| Formula | Symmetry | Method | Remark | Volume per atom [Å3/atom] | measured |
|---|---|---|---|---|---|
| MoTeO4 | Cmmm | PBEsol | - | 12.7 | - |
| orthorhombic TaW₂ | Fmmm, No. 69 | PBE | - | 16.7 | - |
| simple cubic elemental tin | - | PBEsol | - | 27.9 | Sn (I41/amd): volume 27.05 Å³/atom (diffraction) |
| hexagonal AlBN₂ | P6̄m2, No. 187 | rVV10 | - | 11.7 | - |
| monoclinic In₄P₂AsSb | Cm, No. 8 | r²SCAN | - | 28.7 | - |
| monoclinic InGaAl₂P₄ | Cm, No. 8 | SCAN | - | 21.6 | - |
| tetragonal MnFeCo₆ | P4/mmm, No. 123 | MACE-MPA-0 (machine-learned potential) | - | 11.3 | - |
| monoclinic GaAl₃As₄ | P2/m, No. 10 | GFN1-xTB (tight binding) | doubtful: it relaxed to a cell whose proportions differ from the given one's by over 8% | 17.4 | - |